* BaCu₂Se₂ (I4/mmm): DFT-r2SCAN lattice parameter a 4.038 angstrom, lattice constant c 13.19 angstrom; vs experiment: a = 4.04 Å